Calculated properties

Ta4V6GeSi [P-3m1], biaxially strained by -1% in the (0001) plane / PET-OMAD-S (machine-learned potential) / atomic volume: 14.3 Å³ per atom
NiAgAl2 [Fm-3m] / PET-OMat-S (machine-learned potential) / atomic volume: 14.1 Å³ per atom
YSi3 [Cmcm], at 2 GPa / r²SCAN+SOC / atomic volume: 18.6 Å³ per atom
PbSnO3 [I4/mcm], biaxially strained by +0.75% in the (001) plane / PET-MAD-S 1.6 (machine-learned potential) / atomic volume: 13.6 Å³ per atom [measured: unstrained PbSnO3 (Fd-3m): volume = 15.39 Å³/atom (diffraction)]